DFT results

| Crystal | Space group | measured | Method | Result |
|---|---|---|---|---|
| VW3B4 | Pmm2 | - | DFT-r2SCAN | interband ε_2 at 0.5 eV 55; interband ε_2 at 0.75 eV 44; interband ε_2 at 1 eV 36; interband ε_2 at 1.25 eV 27; interband ε_2 at 1.5 eV 28; interband ε_2 at 2 eV 19 |
| Ba2Pd(AsO4)2 | C2/m | - | r2SCAN + SOC | valence-band spin splitting 0.00 meV; α (VB spin splitting) 0.00 eV Å; spin splitting of the conduction band 0.00 meV; k-linear conduction-band spin-splitting coefficient 0.00 eV Å |
| CuSeO4·H2O | P-1 | - | r2SCAN+U | asymptotic Curie temperature 6.2 K |
| CaFe2O4-type strontium indate | - | - | r2SCAN + SOC | valence-band spin splitting 0.00 meV; α (VB spin splitting) 0.00 eV Å; spin splitting of the conduction band 0.00 meV; k-linear conduction-band spin-splitting coefficient 0.00 eV Å |
| Ni2Mn3W(PO4)6 | P1 | - | r2SCAN+U | unsigned on-site spin magnetic moment (Ni, w/ SOC) 1.74 μB; total spin moment M_spin with spin–orbit coupling (SOC) 9.00 μB per formula unit |
| RbTbS2 | R-3m | - | r2SCAN+rVV10 | incompressibility 49 GPa |
| monoclinic tantalum trisulfide | - | - | r2SCAN+rVV10 | elastic modulus c46 14.5 GPa |
| LiTlF4 | I4_1/a | - | DFT-r2SCAN | effective hole mass parallel to the ab plane 12 m_0; hole effective mass along the c axis 6.0 m_0 |
| Mg2NiPt | Cmmm | - | DFT-r2SCAN | ρ × λ (worst axis) 15.8 ×10⁻¹⁶ Ω m² |
| SrGa2Te4 | I4/m | SrGa2Te4 (Cccm): volume = 32.54 Å³/atom (diffraction) | r2SCAN+rVV10 | volume 33.6 Å³ per atom |
| Cu3AsSeS3 | Cm | - | DFT-r2SCAN | plasma energy 0.81 eV; r.m.s. Fermi speed 2.36 ×10⁵ m/s; ρλ 189 ×10⁻¹⁶ Ω m²; lowest Drude plasma frequency 0.77 eV; largest principal plasma frequency 0.84 eV; ρ_0λ along the best axis 177 ×10⁻¹⁶ Ω m² |
| YbZnPb | P6_3mc | - | DFT-r2SCAN | Yb-5d N(E_F) per eV per Yb atom 0.21; Yb-4f N(E_F) per eV per Yb atom 0.31; Zn-3d N(E_F) per eV per Zn atom 0.004; Pb-6s N(E_F) per eV per Pb atom 0.008; Pb-6p N(E_F) per eV per Pb atom 0.12 |
| Ca2Pd3In | R-3m | - | DFT-r2SCAN | elastic modulus c11 139 GPa; elastic modulus c12 48.7 GPa; elastic modulus c13 64.9 GPa; elastic modulus c33 165 GPa; elastic modulus c44 26.0 GPa; elastic modulus c14 10.6 GPa |
| MnNiCuZn | F-43m | - | DFT-r2SCAN | R at λ = 450 nm 49 %; R at λ = 550 nm 51 %; R at λ = 633 nm 56 %; R at λ = 650 nm 59 % |
| Cs4B9Se9 | P-1 | - | r2SCAN+rVV10 | density-of-states mass of conduction electrons 4.3 m_0; electron effective density of states (Nc) at 300 K 2.2e+20 per cm³; ΔE to next CB 0.01 eV; hole effective mass 1.7 m_0; effective hole mass for density of states calculations 1.8 m_0; effective density of states for holes at T = 300 K 6.1e+19 per cm³ |
| ZrNb2Ga4 | I4/mmm | - | DFT-r2SCAN | interband ε_2 at 0.5 eV 66; interband ε_2 at 0.75 eV 48; interband ε_2 at 1 eV 37; interband ε_2 at 1.25 eV 31; interband ε_2 at 1.5 eV 28; interband ε_2 at 2 eV 18 |